Computed values

Q: What does GGA-PBEsol give for anatase-type ZrO₂?
A: The atomic volume is 14.1 Å^3/atom.
Measurements on ZrO2 (P21/c) find a volume of 11.72 Å³/atom (diffraction).

Q: What does PBE+D3(BJ) give for trigonal S3 Se1 Zr2 [P3m1, trigonal]?
A: The atomic volume is 22.3 Å^3/atom.

Q: What does r2SCAN meta-GGA give for B1 LiCl?
A: The atomic volume is 16.5 Å^3/atom.
Experiment gives it a volume of 17.00 Å³/atom (diffraction).

Q: What does GGA-PBE give for hexagonal Ge6 Ta3 V7 [P6̄2m, hexagonal]?
A: The atomic volume is 15.0 Å^3/atom.

Task: estimate the PET-OMat-S (machine-learned potential) result for tetragonal Fe3 Mn1 [P4/mmm, tetragonal].
Answer: atomic volume 11.2 Å^3/atom

Task: estimate the PET-OMat-S (machine-learned potential) result for orthorhombic Ba1 Fe2 Se3 [Cmcm, orthorhombic].
Answer: atomic volume 24.0 Å^3/atom
In experiments on Ba1 Fe2 Se3 (Pnma), the volume is 25.21 Å³/atom (300 K, diffraction).

Task: estimate the vdW-DF-cx result for w-BN [P6₃mc, hexagonal] (+0.8% (112̄0) biaxial strain).
Answer: atomic volume 6.0 Å^3/atom
Experimentally, unstrained BN (F-43m) has a volume of 5.91 Å³/atom (diffraction).

Q: What does GGA-PBEsol give for orthorhombic Hf2 Si8 Ti3 Zr3 [Pmm2, orthorhombic] (at a pressure of 3 GPa)?
A: The atomic volume is 16.0 Å^3/atom.

Q: What does PET-OMat-S (machine-learned potential) give for cubic Br3 Cs1 Tl1 [Fm3̄m, cubic]?
A: The atomic volume is 41.6 Å^3/atom.

Task: estimate the PET-OMat-S+D3(BJ) (machine-learned potential) result for 4H-SnS₂ [P6₃mc, hexagonal].
Answer: atomic volume 22.7 Å^3/atom

Q: What does MACE-MPA-0+D3(BJ) (machine-learned potential) give for hexagonal S1 Se1 W1 [P6̄m2, hexagonal] (P6̄m2 atomic arrangement with 35% mixed pairs)?
A: The atomic volume is 19.4 Å^3/atom.

Q: What does PET-OMat-S (machine-learned potential) give for monoclinic Mo3 N4 W1 [P2/m, monoclinic]?
A: The atomic volume is 10.1 Å^3/atom.